Benchmark for Th3As4 (I-43d)

Lattice thermal conductivity at 300 K
- measured: 5.44 W/(m K) (thermal conductivity)
- calculated, Boltzmann equation in r2SCAN: 3.3 W/(m K)
- calculated, r2SCAN+rVV10: 3.8 W/(m K)

Band gap
- measured: 0.39 eV (experimental value quoted from Schoenes et al.)
- measured: 0.43 eV (experimental value quoted from the Gmelin handbook)
- calculated, r2SCAN: 0.55 eV
- calculated, HSE06 with spin-orbit coupling: 0.45 eV
- calculated, r2SCAN+U: 0.55 eV
- calculated, HSE06: 0.59 eV
- calculated, r2SCAN+rVV10: 0.51 eV

Lattice constant a
- measured: 8.842 Å
- measured: 8.85 Å (Th3P4 type)
- measured: 8.843 Å (Th3P4 type)
- calculated, r2SCAN: 8.905 Å
- calculated, HSE06: 8.854 Å